Compound	Symmetry	Case	Functional	Remark	Result	experimental value
TiTaNbCo9	P4mm	+0.8% biaxial strain in the (100) plane	DFT (PBE)	-	density of states within about 0.4 eV of the Fermi level 1.208 states/eV per atom; energy relative to the unstrained cell 1.532 meV/atom; mean in-plane stress, positive in tension 2.782 GPa	-
monoclinic Ta2ZrC3	C2/c	-	DFT (PBE)	-	density of states within about 0.4 eV of the Fermi level 0.291 states/eV per atom; energy relative to the Immm order 0.244 meV/atom	-
hexagonal Mo2HfN3	P-6m2	-	WC	-	density of states within about 0.4 eV of the Fermi level 0.398 states/eV per atom	-
monoclinic ReMo3S5Se3	Cm	-	GFN1-xTB (tight binding)	-	density of states within about 0.4 eV of the Fermi level 0.258 states/eV per atom	-
tetragonal Zn2Sc	I4_1/amd	-	DFT-LDA	-	density of states within about 0.4 eV of the Fermi level 0.654 states/eV per atom	-
monoclinic SnTi5N6	C2/m	-	DFT-LDA	-	density of states within about 0.4 eV of the Fermi level 0.450 states/eV per atom	-
Si7C6Ge	R3m	at 4 GPa	DFT-LDA	-	density of states within about 0.4 eV of the Fermi level 0.130 states/eV per atom	-
trigonal Al2Nb3Ti3C4	P-3m1	+1% (0001) biaxial strain	DFT (PBE)	-	density of states within about 0.4 eV of the Fermi level 0.328 states/eV per atom	-
orthorhombic Nb2ZrHfO8	C222	-	DFT (PBEsol)	doubtful	density of states within about 0.4 eV of the Fermi level 0.515 states/eV per atom	-
trigonal Mo3WHf2N6	P3m1	under 2 GPa	DFT (PBEsol)	-	density of states within about 0.4 eV of the Fermi level 0.349 states/eV per atom	-
orthorhombic ReMo3S8	Imm2	under 1 GPa	DFT (PBE)	-	density of states within about 0.4 eV of the Fermi level 0.240 states/eV per atom	-
trigonal PbSi5C5Sn	P3m1	under 2 GPa	vdW-DF-C09	doubtful	density of states within about 0.4 eV of the Fermi level 0.130 states/eV per atom	-
Ni	Fm-3m	no spin	DFT (PBE)	doubtful: the average over energy may be far from the value at the Fermi level itself, and can even change the other way	density of states within about 0.4 eV of the Fermi level 2.176 states/eV per atom	-
cubic Co	Fm-3m	spin-polarized, FM	DFT (PBEsol)	-	density of states within about 0.4 eV of the Fermi level 1.148 states/eV per atom; spin polarisation near the Fermi level -60.70 %; largest spin moment on one atom 1.612 μB	Co (cubic close-packed (fcc), nanocrystalline, Fm-3m): ordered moment = 1.8 μB (film, 21.6 nm, for Co, 300 K, SQUID magnetometry)
NiAs-type CrSb	-	spin-polarized, FM	SCAN	-	density of states within about 0.4 eV of the Fermi level 0.427 states/eV per atom; spin polarisation near the Fermi level 50.22 %; largest spin moment on one atom 3.163 μB	CrSb (B8_1 (NiAs type), P63/mmc): ordered moment = 2.7 μB (for Cr, given as 2S, below Neel point, neutron diffraction)
B1 InN	-	-	DFT (PBE)	doubtful	density of states within about 0.4 eV of the Fermi level 0.026 states/eV per atom	-